First-principles data

Formula & Symmetry & Case & expt. & Functional & Remark & Result \\
\hline
ordered BaSe$_{0.5}$Te$_{0.5}$ & R$\bar{3}$m & - & - & r2SCAN & - & cell parameter a 4.840 Å; c lattice constant 23.80 Å; theoretical density 4.966 g cm⁻³; mean NN distance 3.394 Å; mean separation ⟨d⟩ between barium and its 6 closest neighbors 3.428 Å \\
CaLi$_2$ & Fd$\bar{3}$m & - & - & AM05 & - & near-Fermi-level density of states (DOS, window half-width ≈ 0.2 eV) 0.809 states/eV per atom \\
HP3-silicon disulfide & - & [110], [001] shear strain component = +2.25% & - & HSE12 & - & calculated E$_{gap}$ 4.54 eV \\
ordered Cd$_{0.5}$Zn$_{0.5}$Se & P$\bar{4}$m2 & - & Cd0.5Zn0.5Se (alloy, F-43m): band gap 2.1 eV (experimental value quoted from Adachi's 2009 compilation) & TASK & - & calculated smallest valence-to-conduction band gap at the same k-point 2.225 eV \\
ordered Zr$_{0.5}$Hf$_{0.5}$C & R3m & - & - & r2SCAN & - & theoretical density 7.541 g cm⁻³; mean NN distance 2.184 Å; cell parameter a 3.576 Å; c lattice constant 35.05 Å; average Hf-site bond length (4 nearest neighbors) 2.182 Å \\
nickel trialuminide (NiAl$_3$) & Pmmm & - & - & HSE06 & - & near-Fermi-level density of states (DOS, window half-width ≈ 0.2 eV) 0.313 states/eV per atom \\
ordered Mg$_{1.5}$Zn$_{0.5}$PtSi & P3m1 & - & - & r2SCAN & - & electron-phonon resistivity at 300 K 19.6 uOhm cm \\
Ga5AlAs2Sb4 & P3m1 & - & - & PET-OMAD-S (machine-learned potential) & - & VRH shear modulus G 28.59 GPa; VRH Young's modulus 72.50 GPa; C11 94.27 GPa; C12 32.23 GPa; C13 27.84 GPa; C33 104.6 GPa \\
InPbSb & P63mc & - & - & PBEsol & doubtful & near-Fermi-level density of states (DOS, window half-width ≈ 0.2 eV) 0.384 states/eV per atom \\
Al$_4$Pb & I4/m & - & - & LDA & - & near-Fermi-level density of states (DOS, window half-width ≈ 0.2 eV) 0.438 states/eV per atom \\
RbCu$_3$S$_2$ & C2/m & - & - & r2SCAN+rVV10 & - & calculated E$_{gap}$ 0.79 eV \\
Pb4HgS3Se2 & I4mm & - & - & HSEsol & - & near-Fermi-level density of states (DOS, window half-width ≈ 0.2 eV) 0.030 states/eV per atom \\
wolframite-type magnesium molybdate & - & - & - & optB86b-vdW & - & electron band mass 1.82 m_e \\
SnSi2 & P3m1 & - & - & MS2 & - & calculated smallest valence-to-conduction band gap at the same k-point 0.674 eV \\
Zr$_3$B$_4$ & Immm & - & - & r2SCAN & - & near-Fermi-level density of states (DOS, window half-width ≈ 0.4 eV) 0.422 states/eV per atom \\
Fe$_2$Co$_3$Ge & P$\bar{3}$m1 & - & - & optB88-vdW & doubtful: it includes the strain energy of another functional's geometry & heat of formation -0.09 eV atom⁻¹ \\